First-principles data

triclinic HfZrTi2S8 (P1, #1) by DFT (PBEsol) (remark: doubtful) → m_e* 1.82 m_0
trigonal ScInAlN3 (P3m1, #156), (11-20) surface plane, 6.2 Å thick film by DFT (PBEsol) → CBM depth below vacuum 4.2 eV
monoclinic GaAl3PAs3 (Pm, #6) by PBE0 → calculated energy band gap 2.8 eV
CuAu-I AlGaAs2 by GW (G₀W₀@PBEsol) → calculated energy band gap 1.6 eV
4H-Ge (P63/mmc), Al substituting for Ge (site 2 of 2), 1 in 32 by DFT (PBEsol) → lattice parameter along the a axis 4.011 Å, c 13.19 Å, average bond length at the dopant site (4 nearest neighbors) 2.454 Å, volume change per atom -0.146 %
trigonal Ge2Si (P3m1, #156), (11-20) surface plane, film thickness: 7.9 Å, termination: H by DFT (PBE) → CBM depth below vacuum 3.3 eV
anatase-type ZrO2 (I41/amd) by PET-OMAD-S (machine-learned potential) → volume 14 Å³ per atom [experimental value: ZrO2 (P21/c): volume = 11.72 Å³/atom (diffraction)]
orthorhombic Ga2AlNP2 (Imm2, #44), (100) surface plane, 7.3 Å thick film by PBE0@PBE → CBM depth below vacuum 4.1 eV